When hexagonal NbCuSe2 [P63mc] is calculated with r2SCAN, the lattice parameter along the a axis is 3.553 Å, the lattice parameter c is 13.79 Å, the ρ is 6.923 g/cm^3, the average nearest-neighbor distance is 2.415 Å and the shortest interatomic distance d_min is 2.314 Å.
When tetragonal FeRuCo4Ga8 [P4/mmm] is calculated with PET-OMat-S (machine-learned potential), the enthalpy of formation is -0.22 eV per atom.
We ran r2SCAN on Ba3TcO6 [C2/m] and found that its mean atomic volume is 16.7 Å³ per atom.
We ran PBEsol on monoclinic Ti2HfMoC4 [C2/m] and found that its bulk modulus is 284 GPa.
When orthorhombic Sr4Cu4Bi3Sb [Imm2] is calculated with PBEsol, the mean atomic volume is 26.3 Å³ per atom.
When In_Pd in tetragonal Co3Pt2Pd2Ni [P-4m2] (1 in 8) is calculated with r2SCAN, the electronic density of states near the Fermi level (within about 0.4 eV) is 0.830 states/eV per atom, the spin polarisation in the vicinity of the Fermi level is -65.90 %, the M_tot per cell is 33.1 μB and the largest on-site spin moment is 2.202 μB.
When a sheet of ZrBrCl [R3m] (4 layers) is calculated with r²SCAN+D3(BJ) (remark: doubtful), the E_vac − E_CBM is 4.13 eV.
We ran HSE06 on monoclinic Sc2Ag2SnS6 [C2/m] and found that its calculated direct gap Eg,dir is 1.764 eV and its mh* (harmonic average over directions) is 0.674 m_0.
When a neutral vanadium-on-W antisite defect (site 3 of 3) in trigonal V2W3CN4 [P3m1] (40-atom cell) is calculated with r2SCAN, the average nearest-neighbor outward relaxation at the defect site is -0.022 Å and the maximum host-atom displacement Δr_max is 0.043 Å.
We ran PBEsol+DMFT on Ga_Ge in tetragonal TaMn2Ge [P4/mmm] (12.5% Ga) and found that its largest lasting magnetic moment of any d shell in the paramagnetic regime is 0.589 μB and its highest instantaneous on-site magnetic moment of the d electrons is 1.935 μB.
We ran MACE-MPA-0 (machine-learned potential) on Ru2Ni3Cu2 [R-3m] and found that its G_Hill is 96.25 GPa, its polycrystalline Young's modulus (Hill) is 250.2 GPa, its C11 is 375.4 GPa, its C12 is 153.0 GPa, its C13 is 121.2 GPa and its C33 is 338.3 GPa.
We ran PBEsol on neutral V_Zn (3-fold site) in hexagonal LaZn3N3 [P63/mmc] (42-atom cell) (remark: doubtful: the moment doesn't fit the electron count, so bands are partly filled on this k-mesh) and found that its M_tot per cell is 1.5 μB and its largest on-site spin moment is 0.298 μB.
We ran optPBE-vdW on neutral V_Ag (site 1 of 3) in monoclinic Sc6IrAg5 [C2/m] (36-atom cell, from the pure elements) (remark: doubtful: it includes the strain energy of another functional's geometry) and found that its defect formation enthalpy ΔHf is 1.02 eV.
When triclinic BaVSn2F8 [P-1] is calculated with PBEsol, the G_Hill is 17.26 GPa, the polycrystalline Young's modulus (Hill) is 43.11 GPa, the largest on-site spin moment is 2.218 μB, the Hill-averaged Poisson ratio is 0.249, the polycrystalline longitudinal sound velocity is 3.208 km/s and the transverse acoustic velocity vT in polycrystalline form is 1.855 km/s.
When monoclinic IrCo3Te8 [C2/m] is calculated with rVV10, the enthalpy of formation is -0.15 eV per atom.
When Zr substituting for Ta (site 2 of 2) in Ta2WMoO11 [R3m] (1 in 4) is calculated with HSE06 (remark: doubtful: it includes the strain energy of another functional's geometry), the energy of substitution is 1.73 eV.
We ran r2SCAN on RbCaVI5Cl [P1] and found that its enthalpy of formation is -1.56 eV per atom.
We ran HSE06 on orthorhombic Ag2In [Pnma] and found that its calculated VBM–CBM gap is 0.00 eV.
When tetragonal Ta2NbGe2 [P4/mbm] is calculated with PBEsol, the bulk modulus is 202 GPa.
We ran PBEsol on monoclinic Sn2Ge2SeTe3 [Cm] and found that its mean atomic volume is 27.3 Å³ per atom.
We ran DD-RSH-CAM on Hf_Sn in ilmenite-type CaSnO3 (1 in 8) and found that its calculated maximum bandgap in the neighbourhood of the Fermi energy is 6.518 eV and its calculated HOMO-LUMO energy gap ΔEHL is 6.518 eV. Experiment gives undoped CaSnO3 (R-3) a band gap of 4.4 eV (powder, optical absorption).
We ran PBEsol on a neutral Ga vacancy (next to 6 Ga, 3 Nb and 3 Zr) in Zr3NbGa2C2 [P3m1] (32-atom cell, from the pure elements) and found that its defect formation enthalpy ΔHf is 2.99 eV.
When Al_Ga in orthorhombic Mg3Ga [Pmmn] (1 in 8) is calculated with r2SCAN (remark: doubtful), the electronic density of states near the Fermi level (within about 0.4 eV) is 0.373 states/eV per atom.
We ran r2SCAN on Ga_Co (site 2 of 2) in tetragonal Co3Ni [I4/mmm] (1 in 24) and found that its lattice parameter along the a axis is 3.530 Å, its lattice parameter c is 6.913 Å, its ⟨dNN⟩ (dopant site, 12-fold coordination) is 2.518 Å and its relative change in mean atomic volume is 0.762 %.